With r²SCAN, we obtain for NaCrS2 (space group P-3m1) a cell volume per atom of 18.0 Å³ per atom. Experimentally, NaCrS2 (R-3m) has a volume of 17.67 Å³/atom (4 K, diffraction).
Calculations on BeNa2GeO4 (space group I-4) with GGA-PBEsol yield a lowest optical-branch frequency at the BZ center (negative for an imaginary mode) of 132.9 cm^-1.
With MGGAC, we obtain for In3Ga2Sb4As (space group I-4m2) a calculated minimum direct band gap of 0.785 eV.
With PET-MAD-S 1.6+D3(BJ) (machine-learned potential), we obtain for C5H5F3GaN (space group P21/c) a Voigt–Reuss–Hill shear modulus of 4.59 GPa, an aggregate Young's modulus Y (VRH) of 12.42 GPa and a Hill-averaged Poisson ratio of 0.352.
With GGA-PBEsol, we obtain for Li2ZnSi (space group F-43m) a lowest optical-branch frequency at the BZ center (negative for an imaginary mode) of 226.8 cm^-1.
With GGA-PBEsol, we obtain for HfMo3N4 (space group C2/m) (-2% uniaxial strain along [001]) a cell volume per atom of 10.1 Å³ per atom.
Calculations on Zr4C2PSe (space group P-6m2) (on the lattice of Ti4C2PSe) with GGA-PBEsol yield a C33 of 626.6 GPa, a C44 of 303.8 GPa, a Hill-averaged Poisson ratio of 0.309, a polycrystalline longitudinal elastic wave velocity vl of 8.731 km/s, a transverse wave speed cT in a polycrystalline solid of 4.586 km/s and a Debye characteristic temperature from elastic data of 655.7 K.
Calculations on NbW2Mo4 (space group C2/m) (at 16 GPa) with SOGGA yield a cell volume per atom of 14.8 Å³ per atom.
With r²SCAN, we obtain for Ba7As3N2 (space group I4/mmm) a density of 5.160 g/cm^3, a ⟨dNN⟩ of 2.903 Å, a cell parameter a of 5.264 Å, a length of lattice vector c of 28.20 Å and an average distance from the As site to the atoms in its nearest-neighbour shell of 3.674 Å.
Calculations on Pb3MgSe4 (space group R-3m) with TASK yield a directionally averaged hole effective mass (harmonic mean) of 0.204 m_e.
With BLYP, we obtain for V2Fe3Pt3 (space group Pmmm) (remark: doubtful: it includes the strain energy of another functional's geometry) an E_f of -0.35 eV/atom.
With r²SCAN, we obtain for Ti3MoIn2 (space group Cmmm) a Debye characteristic temperature from elastic data of 366.1 K.